Calculated properties

Fe [Fm-3m], (1 1 1)-oriented surface, d_slab = 3.9 Å by DFT (r2SCAN) (remark: doubtful) => work function 5.2 eV [measured: Fe (Im-3m): work function = 4.81 eV ((111) face)]
AgIn [C2/m], (1 0 0)-oriented surface, d_slab = 7.2 Å by DFT (r2SCAN) (remark: doubtful: the k-mesh, or the interpolation on it, may be too coarse) => work function 4.3 eV
PdSe2 [Pa-3], (001) surface, 9.4 Å film by optB86b-vdW => work function 5.0 eV [measured: PdSe2 (puckered pentagonal layered, Pbca): work function = 4.88 eV (film, 20 layers, Kelvin probe force microscopy)]
HfTiN [Pmn21], (100) surface, 4.7 Å film by DFT (PBE) => work function 3.5 eV